First-principles data

crystal & symmetry & case & theory & remark & result & experiment \\
\hline
Li2GeSe3 & Imm2 & +1% biaxial strain in the (001) plane & r²SCAN & - & average volume per atom 23.8 Å^3/atom & - \\
Mg2ZnS2Se & Cmc21 & - & DFT-LDA & - & average volume per atom 22.2 Å^3/atom & - \\
Ta3Si2 & No. 127 & - & r2SCAN+D3(BJ) & - & formation enthalpy -0.64 eV/atom & - \\
MnPt2 & Immm & - & HSE & not the ground state & average volume per atom 15.4 Å^3/atom & - \\
NiRuNbMg & No. 216 & - & WC & - & N(E) within ~0.2 eV of EF 0.855 states/eV per atom; mean carrier speed at the Fermi energy 3.137 10⁵ m/s & - \\
RbScGeCl6 & P312 & -1.5% biaxial strain in the (10-10) plane & HSE & - & mass per unit volume 2.418 g/cm³; mean nearest-neighbour (NN) spacing 2.597 Å; distance from germanium to the closest atom in its first coordination shell 2.620 Å; longest Ge bond length in the first coordination shell 2.730 Å; out-of-plane strain ε⊥ for the (10-10) orientation 1.677 % & - \\
Hg2Cd2SSe3 & No. 6 & - & GGA-PBEsol & - & polycrystalline shear modulus in the Voigt-Reuss-Hill approximation 14.48 GPa; Hill Young's modulus EH 39.82 GPa; highest zone-center phonon frequency of the computed cell 263.9 cm^-1; mixing energy relative to Cd4SSe3 and Hg4SSe3 in the Pm structure 4.237 meV/atom; ν (Hill average) 0.375; isotropic aggregate VP 3.281 km/s & - \\
PtSnTiSe6 & No. 156 & +3.6% biaxial (0001) strain at constant perpendicular cell length & rVV10 & - & N(E) within ~0.2 eV of EF 0.358 states/eV per atom; strain energy per atom 26.92 meV/atom; mean in-plane stress (negative in compression) 4.596 GPa & - \\
In2AlN3 & P-3m1 & +1.6% biaxial strain in the (0001) plane & r²SCAN & - & unit-cell edge length a 3.201 Å; unit-cell parameter c 7.755 Å; mass per unit volume 7.208 g/cm³; mean nearest-neighbour (NN) spacing 2.224 Å; distance from nitrogen to the closest atom in its first coordination shell 2.148 Å; longest N bond length in the first coordination shell 2.327 Å & - \\
Ba3RaPd2O6 & C2 & - & r2SCAN+rVV10 & doubtful: the gap is so narrow that the bands may be inverted & hole conductivity effective mass (directional harmonic mean) 1.774 m0 & - \\
ZnInTlSiTe4 & No. 23 & - & GGA-PBEsol & doubtful: the cell and its end members may not have kept one structure & mixing energy relative to Tl2ZnSiTe4 and In2ZnSiTe4 in the I-42m structure 1.730 meV/atom & - \\
NiCo2Si3P6 & No. 5 & +2.4% biaxial (010) strain at constant perpendicular cell length & GGA-PBEsol & without LO-TO splitting & highest-frequency Γ mode without LO–TO splitting 490 cm^-1 & - \\
Na2TeCl4I2 & No. 87 & - & HSE & doubtful: it includes the strain energy of another functional's geometry & formation enthalpy -1.01 eV/atom & - \\
In2S & R-3m & - & GGA-PBEsol & - & lowest optical-branch frequency at the BZ center (negative for an imaginary mode) 50.56 cm^-1 & - \\
magnesium molybdate & No. 63 & - & DD-r2SCANH & - & calculated Eg 6.78 eV & MgMoO4 (C2/m): optical gap = 4.97 eV (the energy at which the edge's Urbach tails converge, from 100 to 500 K, by optical absorption, on a single crystal) \\
BiIn2AgI6 & No. 146 & - & r²SCAN & - & formation enthalpy -0.60 eV/atom & - \\
Ga2Cu2Se3S & No. 5 & at a pressure of 4 GPa & HSE & - & calculated minimum direct band gap 1.770 eV & CuGaS0.5Se1.5 (alloy, I-42d) at ambient pressure: optical gap = 1.67 eV (absorption) \\
Ag3Rb3Sb2 & No. 166 & - & r²SCAN & - & static k value 11.5 & - \\
Ga3AlSb3As & Pm & - & HSE & doubtful: it includes the strain energy of another functional's geometry & mixing energy relative to Ga3AlAs4 and Ga3AlSb4 in the Pm structure 33.81 meV/atom & - \\
Zn3Be2S2Se3 & No. 160 & - & SOGGA & - & electron effective mass m* 0.18 m0 & - \\
Li3PSSe3 & No. 8 & - & GGA-PBEsol & - & average volume per atom 21.5 Å^3/atom & - \\
Ti3Zn2Ga & P4/mmm & +1.5% biaxial strain in the (001) plane, other dimensions held & HISS & - & calculated Eg 0.00 eV & - \\
TiZrF6 & No. 225 & - & r²SCAN & not the ground state & net magnetization 0.25 Bohr magnetons per atom & - \\
AlNaSe2 & No. 160 & - & DFT-LDA & - & electron effective mass m* 0.40 m0 & - \\